Task: estimate the SevenNet-l3i5 (machine-learned potential) result for ScYN2 [C2/m].
Answer: formation energy -1.79 eV per atom

Q: What does PET-OMAD-S (machine-learned potential) give for TlSbPBr [R3m] ((0001) in-plane biaxial strain of -0.8%)?
A: The volume is 27.3 Å³ per atom.

Q: What does GGA-PBEsol give for K$_{2}$SbNbS$_{6}$ [P4/m] (at 6 gigapascals)?
A: The density of states within about 0.2 eV of the Fermi level is 0.428 states/eV per atom.

Task: estimate the r2SCAN+D3(BJ) result for GaB5N4Sb2 [Amm2] (remark: doubtful: it includes the strain energy of another functional's geometry).
Answer: formation energy 0.18 eV per atom

Task: estimate the MACE-MPA-0 (machine-learned potential) result for EuSnO$_{2}$S [P4/mmm] (remark: without LO-TO splitting).
Answer: highest zone-center phonon 582 cm⁻¹

Task: estimate the WC result for orthorhombic LiInSe$_{2}$ ((010) in-plane biaxial strain of -3%).
Answer: volume 25.7 Å³ per atom

Task: estimate the GGA-PBEsol result for HfTiO4 [Pmn21] (+2.25% biaxial strain in the (001) plane) (remark: doubtful).
Answer: energy relative to the unstrained cell 5.829 meV/atom

Task: estimate the DFT-LDA result for Ta$_{4}$Co$_{7}$Cu [C2/m] (biaxially strained by +1% in the (100) plane, cell otherwise fixed).
Answer: density of states within about 0.4 eV of the Fermi level 1.373 states/eV per atom

Task: estimate the r²SCAN result for C40 VSi$_{2}$ [P6$_{4}$22].
Answer: density of states within about 0.2 eV of the Fermi level 0.542 states/eV per atom, shear modulus (Hill average) 162.8 GPa, Young's modulus (Hill average) 379.5 GPa, energy relative to the P6222 structure 0.00 meV/atom, Poisson's ratio (Hill average) 0.165 and longitudinal speed of sound in a polycrystal 9.249 km/s
In experiments on it, the shear modulus is 142 GPa, the Young's modulus is 342.6 GPa (single crystal, Hill average of measured single-crystal elastic constants), the Poisson's ratio is 0.158 (single crystal, Hill average of measured single-crystal elastic constants) and the longitudinal speed of sound is 8.757 km/s (ultrasonic).

Q: What does HSEsol give for PtTe [P6$_{3}$/mmc]?
A: The computed band gap is 0.00 eV.
Experiment gives PtTe (R-3m) a band gap of 0 eV (a metal, no gap).

Q: What does MACE-MPA-0+D3(BJ) (machine-learned potential) give for WMo$_{3}$S$_{4}$Se$_{4}$ [Cm] (+3% uniaxial strain parallel to [001])?
A: The volume is 19.4 Å³ per atom.

Task: estimate the DFT-LDA result for Li$_{2}$AgAl [Fm-3m].
Answer: lowest optical phonon at the zone centre (negative if imaginary) 145.1 cm⁻¹

Q: What does GGA-PBE give for Na$_{2}$SnPbI$_{6}$ [P4/mmm]?
A: The electron effective mass is 0.10 electron masses.

Q: What does MACE-MPA-0 (machine-learned potential) give for PdNi3Si2 [P-3m1] (at 4.5 GPa)?
A: The volume is 11.6 Å³ per atom.

Q: What does MACE-MPA-0 (machine-learned potential) give for Al2GaInO6 [R3]?
A: The shear modulus (Hill average) is 98.41 GPa, the Young's modulus (Hill average) is 252.2 GPa, the elastic constant C11 is 364.6 GPa, the elastic constant C12 is 155.1 GPa, the elastic constant C13 is 102.9 GPa and the elastic constant C33 is 297.5 GPa.

Q: What does WC give for a sheet of WMo3SSe7 (remark: doubtful)?
A: The electron affinity is 4.01 eV.

Q: What does GGA-PBEsol give for CoSi [P6$_{3}$/mmc] (remark: doubtful)?
A: The mean Fermi velocity is 3.420 10⁵ m/s.

Task: estimate the LDA+U result for cubic PbTiO$_{3}$ (optimization started from an orthorhombic Pmmm cell).
Answer: computed smallest direct gap 1.959 eV

Task: estimate the rigid-ion Morse (force field) result for BaSrTi2O6 [P4/mmm] (-1.2% biaxial strain in the (100) plane).
Answer: volume 12.3 Å³ per atom

Q: What does GFN1-xTB (tight binding) give for In$_{2}$PAs [R3m]?
A: The volume is 27.3 Å³ per atom.

Task: estimate the PBEsol0 result for wurtzite MgTe [P6$_{3}$mc].
Answer: computed band gap 3.99 eV
When it is measured, the band gap is 3.49 eV (β, wurtzite, direct).

Task: estimate the GGA-PBEsol result for CuAu-ordered GaInP$_{2}$ ((001) in-plane biaxial strain of +0.8%).
Answer: volume 22.8 Å³ per atom

Q: What does GGA-PBE give for body-centered cubic Nb?
A: The bulk modulus is 168 GPa.
In the lab, Nb (Im-3m) shows a bulk modulus of 170 GPa (polycrystal, 293 K).

Q: What does GGA-PBE give for InGa$_{3}$N$_{2}$As$_{2}$ [Pm] (+0.5% uniaxial strain parallel to [010])?
A: The density of states within about 0.2 eV of the Fermi level is 0.127 states/eV per atom, the energy relative to the unstrained cell is 0.144 meV/atom and the uniaxial stress, positive in tension is 0.487 GPa.

Q: What does EAM (force field) give for Fe2PtNi [Cmmm]?
A: The lowest optical phonon at the zone centre (negative if imaginary) is 89.52 cm⁻¹.

Q: What does rev-vdW-DF2 give for Ge$_{2}$P$_{2}$Te$_{5}$ [P-3m1]?
A: The computed smallest direct gap is 0.246 eV.

Task: estimate the r²SCAN result for SrTiO$_{3}$ [P4mm] ((001) in-plane biaxial strain of +0.8%).
Answer: energy relative to the unstrained cell 1.812 meV/atom and mean in-plane stress, positive in tension 2.901 GPa

Task: estimate the GGA-PBE result for TiSiO$_{4}$ [F-43m].
Answer: volume 20.9 Å³ per atom

Task: estimate the PET-OMat-S (machine-learned potential) result for Pt$_{4}$S$_{4}$Se$_{3}$Te [P3m1] (remark: doubtful: it includes the strain energy of another functional's geometry).
Answer: formation energy 0.12 eV per atom

Task: estimate the PBE+D3(BJ) result for AlBN2 [P-3m1] (at 6 GPa).
Answer: hole mass (harmonic mean over directions) 2.292 m_e

Q: What does r²SCAN give for Ga$_{2}$Al$_{2}$AsSb$_{3}$ [R3m] (-1.5% uniaxial strain parallel to [0001]) (remark: without LO-TO splitting)?
A: The highest zone-center phonon is 342 cm⁻¹.

Task: estimate the SevenNet-l3i5 (machine-learned potential) result for In$_{4}$Al$_{2}$N$_{3}$As$_{3}$ [P3m1].
Answer: elastic constant C44 21.74 GPa